## orthorhombic CsBaBr₃ (space group Pnma), keeping the CsPbBr₃ lattice
HSE06@PBE results
calculated lowest direct bandgap: 5.470 eV

## hexagonal K₃Br₂I (space group P6̄m2), keeping the Tl₃Br₂I lattice
HSE06@PBE results
calculated lowest direct bandgap: 4.492 eV

## Pb2HfTiO6 (space group P4/mmm), at 8 GPa
TPSS results
calculated lowest direct bandgap: 1.690 eV

## monoclinic Mg₃ZnO₄ (space group C2/m)
PBE0@PBE results
calculated lowest direct bandgap: 6.241 eV

## tetragonal Pb₂ZrSnO₆ (space group P4/mmm), under an applied pressure of 8 GPa
PBE results
calculated lowest direct bandgap: 2.395 eV

## monoclinic hafnium zirconate (space group P2₁/m), keeping the HfTiO₄ lattice
PBE0 results
calculated lowest direct bandgap: 7.165 eV

## rhombohedral Cd₅STe₄ (space group R3m)
HSE06 results
calculated lowest direct bandgap: 1.098 eV

## zinc-blende ZnTe, (111)-plane biaxial strain: -1%
GW (G₀W₀@PBE) results
calculated lowest direct bandgap: 1.995 eV
experiment: unstrained ZnTe (sphalerite, F-43m): band gap = 2.25 eV (at Γ)

## orthorhombic sodium niobium oxide (space group Amm2), -3% axial strain along [010] at fixed cross-section
PBE results
calculated lowest direct bandgap: 2.796 eV
experiment: unstrained NaNbO3 (Pbcm): smallest direct gap = 4.45 eV (295 K, spectroscopic ellipsometry)

## Al2PAs (space group P-4m2), +5.4% shear strain between [100] and [001]
LDA results
calculated lowest direct bandgap: 1.181 eV

## monoclinic SnGe₇Te₈ (space group Cm)
PBE0@PBE results
calculated lowest direct bandgap: 1.405 eV

## triclinic Li₃Te₄NbO₁₂ (space group P1)
HSE06 results
calculated lowest direct bandgap: 4.274 eV

## monoclinic ZnAl₂ZrN₄ (space group Pm), under an applied pressure of 9 GPa
RPBE results
calculated lowest direct bandgap: 2.696 eV

## orthorhombic TiHfO₄ (space group Cmmm)
revTPSS results
calculated lowest direct bandgap: 2.284 eV

## tetragonal KLiSe (space group P4/nmm)
PBE+D4 results
calculated lowest direct bandgap: 2.668 eV

## trigonal ZrSnS₄ (space group P3m1)
HSE06 results
calculated lowest direct bandgap: 2.502 eV

## orthorhombic TaNbO₅ (space group Pmm2), (100)-plane biaxial strain: +2%
HSE06@PBE results
calculated lowest direct bandgap: 4.488 eV

## M'-YTaO4 (space group P2/c)
TPSS results
calculated lowest direct bandgap: 4.534 eV
experiment: YTaO4 (C2/c): band gap = 5.0 eV (transmittance)

## tetragonal HfZrGeSiO₈ (space group I4̄)
HSE06 results
calculated lowest direct bandgap: 6.360 eV

## cubic Na₂Cd₃Se₄ (space group P4̄3m)
PBEsol results
calculated lowest direct bandgap: 0.905 eV

## tetragonal Ba₂SnPbO₆ (space group P4/mmm), -3% biaxial strain parallel to (100), zero out-of-plane strain
LAK results
calculated lowest direct bandgap: 1.465 eV

## orthorhombic ZnSiN2 (space group Pna21)
r²SCAN results
calculated lowest direct bandgap: 4.153 eV

## tetragonal magnesium zirconium trioxide (space group I4/mcm)
LDA results
calculated lowest direct bandgap: 2.004 eV

## body-centered tetragonal zinc(II) oxide
LDA results
calculated lowest direct bandgap: 0.733 eV
experiment: ZnO (P63mc): band gap = 3.2 eV (bulk)